DFT results

Calculations on TiZr2Sn3O9 in Amm2 with PBE0 yield a theoretical band gap Eg of 3.81 eV.

With optB88-vdW, we obtain for NaLiTa2O6 in R3 a theoretical band gap Eg of 3.27 eV.

Experimentally, ScNbO4 (monoclinic wolframite-type, P2/c) has a band gap of 4.8 eV (powder, UV-vis diffuse reflectance). Calculations on ScNbO4 (scandium orthoniobate) in P-4m2 with PBE0 yield a theoretical band gap Eg of 4.01 eV.

In experiments on unstrained PbSe (Fm-3m), the band gap is 0.27 eV (powder, diffuse reflectance). With GW (G0W0 from PBE), we obtain for rock salt lead(II) selenide in Fm-3m (under biaxial strain of -0.8% in the (001) plane) a theoretical band gap Eg of 0.73 eV.